ordered Ta0.25Nb0.75O2 (0 1 0) surface (Cmmm, No. 65), 10.5 Å thick film by MACE-MPA-0 (machine-learned potential) => surface energy 0.95 J/m2
AuAg (R-3m) by PET-OMat-S (machine-learned potential) => formation energy -0.05 eV/atom [measured: Ag0.5Au0.5 (alloy, Fm-3m): formation enthalpy = -0.95 kcal/mol, or -0.0412 eV/atom (solid solution)]
Hf2ZrTa3N6 (P3m1) by r2SCAN => lattice constant a 3.041 Å, lattice constant c 16.67 Å
ordered Mg0.25Zn0.75O (P3m1, No. 156), Al substituting for Zn (AlZn) (site 5 of 6), site fraction 1/18 by PBEsol => lattice constant a 3.249 Å, lattice constant c 20.75 Å, mean distance from the doped site to its 4 nearest neighbours 1.806 Å, change in volume per atom -0.041 %
PdPtSe2Te2 (P3m1, No. 156) by PBEsol => density of states within about 0.4 eV of the Fermi level 0.385 states/eV per atom
ordered In0.5Al0.5Sb (R3m, No. 160), Ge substituting for Sb (GeSb) (next to 3 Al and 1 In), site fraction 1/14 by PBE (remark: doubtful) => substitution energy 0.70 eV
In3P2As (P3m1), (11-20) surface, 4.2 Å film by PBE => ionization potential 5.16 eV
graphite (C) (P63/mmc), sheet, 2 layers by LDA => work function 4.51 eV [measured: C (graphene, P63/mmc): work function = 4.6 eV (monolayer)]
AlCuTe2 (1 1 0) surface (I-42d, No. 122), 4.3 Å thick film by PET-OMat-S (machine-learned potential) => surface energy 0.28 J/m2
GeMgO6Sc2 (0 1 0) surface (P2_1/c, No. 14), 5.3 Å thick film by PBEsol => theoretical band gap 3.40 eV
Co5Ni (P2/m, No. 10) by LDA (remark: doubtful: it includes the strain energy of another functional's geometry) => formation energy 0.02 eV/atom
GeO2 (I4_1/amd, No. 141) by HSE06@PBE => theoretical band gap 4.17 eV [measured: GeO2 (amorphous): optical gap = 5.63 eV]
ordered Ta0.5Nb0.5C (11-20) surface (P-6m2, No. 187), 7.6 Å thick film by RPBE (remark: doubtful: it includes the strain energy of another functional's geometry) => surface energy 2.43 J/m2
InGaZnO4 (R3m), neutral Zn-on-Ga antisite, 28-atom cell, from the pure elements by SevenNet-0+D3(BJ) (machine-learned potential) => formation energy 2.07 eV
MoS4Ti (P-6m2, No. 187) by optB88-vdW (remark: doubtful) => density of states within about 0.4 eV of the Fermi level 0.199 states/eV per atom
Ag2Au3Eu (P6/mmm, No. 191) by MACE-MPA-0 (machine-learned potential) => formation energy -0.35 eV/atom